Calculated properties

| compound | symmetry | system | observed | theory | remark | result |
|---|---|---|---|---|---|---|
| W5MoN6 | P-6m2 | +0.5% biaxial strain in the (0001) plane | - | GGA-PBE | - | density of states within about 0.4 eV of the Fermi level 0.545 states/eV per atom; energy relative to the unstrained cell 0.923 meV/atom; mean in-plane stress, positive in tension 3.199 GPa |
| Zr2GeSiO8 | Pmmm | - | - | GGA-PBE | - | density 5.168 g/cm³; mean distance to the nearest neighbour 1.915 Å; lattice constant a 3.039 Å; lattice constant b 6.503 Å; lattice constant c 6.686 Å; mean distance from the Zr site to its 6 nearest neighbours 2.092 Å |
| GaAlP2 | P-4m2 | - | - | PBE+D3 | - | mean electron effective mass 0.45 m_e |
| MnFeCo6 | Fm-3m | - | - | r²SCAN | - | volume 11 Å³/atom |
| NaLiI6O16 | P-4 | - | - | DFT-LDA | doubtful | mean electron effective mass 1.24 m_e |
| Mn2SeTe | R3m | spins ferromagnetic | - | GGA-PBEsol | - | largest spin moment on one atom 4.187 μB |
| Y2ScGaN4 | R-3m | - | - | mBJ | - | hole mass (harmonic mean over directions) 0.698 m_e |
| GaSBr | Pmmn | -3.6% uniaxial strain along [010] | - | HSE06@PBE | - | calculated smallest direct gap 2.096 eV |
| NbV3O8 | Pmmm | +1.5% shear strain between [100] and [010] | - | GGA-PBEsol | - | density of states within about 0.4 eV of the Fermi level 0.546 states/eV per atom; spin polarisation near the Fermi level 79.25 %; largest spin moment on one atom 1.011 μB; energy relative to the unstrained cell 0.803 meV/atom; shear stress 1.656 GPa |
| ZrTiSe4 | P-4m2 | at 4.5 GPa | ZrTiSe4 (P2/m) at ambient pressure: volume = 23.13 Å³/atom (diffraction) | PET-MAD-S 1.6 (machine-learned potential) | - | volume 22 Å³/atom |
| Ge4SeS7 | - | sheet | - | GGA-PBE | - | calculated band gap 0.5 eV |
| Zr2TiMoN4 | I-4m2 | - | - | AM05 | - | density of states within about 0.2 eV of the Fermi level 0.566 states/eV per atom |